Computed values

Zn$_{2}$CuPd in Fm$\bar{3}$m, No. 225, wavelength: 633, thickness: 10 / PBE, for the best-conducting or the mean polarisation / lowest plasmon energy (best-conducting or mean polarization): 12.47 eV
TlIF6 in R-3 / r2SCAN+rVV10 / volume per atom: 18.5 Å³ per atom
GaMgLi in Pnma, No. 62, nonmagnetic calculation / r2SCAN / ΔE$_{f}$: -0.22 eV per atom
ZrSiAs in P4/nmm / r2SCAN / ρ(300 K): 20.0 micro-ohm cm
goethite (FeO$_{2}$H) in Pnma, No. 62 / derived from harmonic phonons (r2SCAN+U, with PBEsol+U's Born charges) / harmonic volumetric phonon heat capacity ρc_v at 298 K calculated with r²SCAN+U: 2.95 MJ/(m³·K)
BiLi$_{3}$BrCl$_{5}$ in P1, No. 1 / HSE06 / theoretical energy band gap: 4.74 eV
Ca2As in I4/mmm / r2SCAN / magnetization M: 0.00 μB per atom
InPb$_{2}$AgS$_{4}$ in C2/m, No. 12 / r2SCAN / ΔE$_{f}$: -0.57 eV per atom
rock-salt SrO in Fm-3m / r2SCAN / density: 5.01 g/cm³ / decomposition energy ΔE$_{d}$ (compound minus competing phases): -830 meV/atom / cohesive energy E$_{c}$: 5.29 eV per atom; vs lab value: density 5.009 g/cm³ (rock salt, polycrystal), cohesive energy 239.8 kcal/mol (rock salt)
KZnScSe3 in Cmcm / r2SCAN+rVV10 / static dielectric constant ε$_{0}$: 13.7
Li2Ti4N5 in P-3m1 / r2SCAN / theoretical energy band gap: 0.00 eV
AgBi2Se3Cl in P21/m / r2SCAN+rVV10 / volume per atom: 25.4 Å³ per atom; vs lab value: volume 25.25 Å³/atom (diffraction)
Ca$_{2}$NaSiN$_{3}$ in C2/m, No. 12 / r2SCAN / ε$_{elec}$ from r2SCAN: 4.63
CaCu2Si2 in I4/mmm / r2SCAN / lowest principal resistivity ρ$_{min}$ at 300 K (phonon scattering only): 6.87 micro-ohm cm / ratio of the resistivity along the least conductive direction to that along the most conductive: 1.41 / r2SCAN electron-phonon resistivity at 77 K in the Ziman approximation: 1.03 micro-ohm cm / temperature coefficient of resistivity (TCR) due to electron-phonon scattering at 300 K, calculated with r2SCAN: 0.39 % per K / Drude relaxation time at 300 K (r2SCAN): 16.2 fs / r2SCAN plasma frequency: 5.95 eV
gamma-MoTe$_{2}$ / r2SCAN+rVV10 / largest plasma energy ħω_p along any direction: 1.17 eV / mean plasma frequency ω$_{p}$,∥ parallel to the layers: 1.12 eV
AlNaB$_{2}$O$_{5}$ in P1, No. 1 / r2SCAN, of the electrons alone, at long wavelengths / birefringence: 0.081 / index of refraction (n): 1.577